{"formula": "zinc-blende MgSe", "sg": "F-43m", "case": "+3% biaxial strain in the (110) plane, other dimensions held", "xc": "DD-r²SCANH", "calculated VBM–CBM gap [eV]": 4.07, "measured": "unstrained MgSe (zincblende, F-43m): band gap 4.0 eV"}
{"formula": "TiCo2Pt", "sg": "P4/mmm, No. 123", "xc": "SevenNet-l3i5 (machine-learned potential)", "heat of formation [eV/atom]": -0.51}
{"formula": "wurtzite InP", "sg": "P63mc, No. 186", "case": "-1.6% (11-20) biaxial strain", "xc": "CHGNet 0.3.0 (machine-learned potential)", "volume per atom [Å³ per atom]": 26.2, "measured": "unstrained InP (F-43m): volume 25.41 Å³/atom (diffraction)"}
{"formula": "Al3As2P", "sg": "P3m1, No. 156", "xc": "DFT (PBEsol)", "softest optical mode frequency at q = 0 (negative if unstable) [cm-1]": 65.46, "mean electronic dielectric constant ε∞": 9.062, "long-wavelength refractive index n∞ averaged over polarisation directions": 3.010, "linear birefringence (e-ray index minus o-ray index)": -0.002}
{"formula": "K2MnCl4Br2", "sg": "I4/mmm, No. 139", "case": "-1.2% (001) biaxial strain", "xc": "DD-r²SCANH", "magnetic moment [μB per atom]": 0.33}
{"formula": "LaScPt2Ge2", "sg": "P-3m1, No. 164", "xc": "HSE06 hybrid DFT", "heat of formation [eV/atom]": -1.28}
{"formula": "Rh3Ag2Sb", "sg": "P-3m1, No. 164", "case": "-2.4% (0001) biaxial strain", "xc": "DFT (PBEsol)", "remark": "without LO-TO splitting", "highest phonon wavenumber at q = 0 (without LO–TO splitting) [cm-1]": 241}
{"formula": "Sr2Sb", "sg": "I4/mmm, No. 139", "xc": "HSEsol", "calculated VBM–CBM gap [eV]": 0.00}
{"formula": "B2CS", "sg": "I-42d, No. 122", "xc": "PET-OMAD-S (machine-learned potential)", "volume per atom [Å³ per atom]": 8.7}
{"formula": "SrSn2Se3", "sg": "P-3m1, No. 164", "xc": "TASK", "calculated Eg^dir [eV]": 1.115}
{"formula": "ZrTi2Pd3Si3", "sg": "P3m1, No. 156", "xc": "SCAN+rVV10", "heat of formation [eV/atom]": -0.81}
{"formula": "Mg4Pt3AuAlGa", "sg": "P1", "xc": "HISS", "calculated VBM–CBM gap [eV]": 0.00}
{"formula": "Cd2Zn3SSe4", "sg": "R3m, No. 160", "case": "under biaxial strain of -4.5% in the (11-20) plane, other dimensions fixed", "xc": "r²SCAN+rVV10", "strain energy [meV/atom]": 48.46, "half-trace of the in-plane stress tensor (compression negative) [GPa]": -7.745}
{"formula": "NbSnO4", "sg": "P213, No. 198", "xc": "HSE06 hybrid DFT", "volume per atom [Å³ per atom]": 15.0}
{"formula": "Sr2SI2", "sg": "R-3m, No. 166", "xc": "r²SCAN+D3(BJ)", "directional harmonic mean hole mass ⟨1/mh*⟩⁻¹ [m_e]": 0.710}
{"formula": "YVS4", "sg": "P-1", "case": "at 2 GPa", "xc": "BEEF-vdW", "volume per atom [Å³ per atom]": 23.9}
{"formula": "Ba2Lu2O5", "sg": "P4/mmm, No. 123", "case": "+3% (001) biaxial strain", "xc": "DSH+SOC", "calculated VBM–CBM gap [eV]": 4.70}
{"formula": "Al5P4As", "sg": "Imm2", "xc": "r2SCAN meta-GGA", "softest optical mode frequency at q = 0 (negative if unstable) [cm-1]": 96.33, "average lattice thermal conductivity at 300 K [W/m·K]": 49.68, "lattice thermal conductivity (κxx + κyy + κzz)/3 at 300 K with one isotope per element [W/m·K]": 49.68}
{"formula": "RuNiAgAl2", "sg": "I4mm, No. 107", "case": "under biaxial strain of +2.25% in the (001) plane, other dimensions fixed", "xc": "r2SCAN meta-GGA", "intraband plasma frequency ωp (isotropic average) [eV]": 4.772, "bare in-plane plasma frequency ωp,ab [eV]": 4.987, "c-axis Drude plasma frequency [eV]": 4.312, "directionally averaged resistivity–mean free path product [10⁻¹⁶ Ω m²]": 13.12, "resistivity–mean free path product in the basal plane [10⁻¹⁶ Ω m²]": 11.75, "c-axis resistivity–mean free path product [10⁻¹⁶ Ω m²]": 17.11}
{"formula": "TaMoAu2", "sg": "Cmmm, No. 65", "xc": "r²SCAN+SOC", "DOS near EF (about ±0.2 eV) [states/eV per atom]": 0.845, "average Fermi velocity [10⁵ m/s]": 4.210}
{"formula": "TiZrSnS6", "sg": "Cm, No. 8", "xc": "r²SCAN+rVV10", "directional harmonic mean hole mass ⟨1/mh*⟩⁻¹ [m_e]": 0.924}
{"formula": "Zn2TiO4", "sg": "Pbam, No. 55", "case": "in the Zn2HfO4 lattice", "xc": "HSE06+BSE", "ground-state direct-exciton binding energy [eV]": 0.702, "optical gap (lowest bright exciton) [eV]": 3.272, "real part of the complex refractive index at 589 nm with excitonic effects": 2.333, "measured": "unstrained Zn2TiO4 (Fd-3m): refractive index 2.17 (at 589 nm)"}
{"formula": "alpha-CdP2", "case": "under biaxial strain of +2.4% in the (001) plane, other dimensions fixed", "xc": "PET-OMat-S (machine-learned potential)", "remark": "without LO-TO splitting", "highest phonon wavenumber at q = 0 (without LO–TO splitting) [cm-1]": 430, "measured": "unstrained CdP2 (P43212): highest zone-centre phonon 465.7 cm⁻¹ (single crystal, infrared reflectance)"}
{"formula": "SiGe", "sg": "P4322", "xc": "PET-OMAD-S (machine-learned potential)", "volume per atom [Å³ per atom]": 21.2}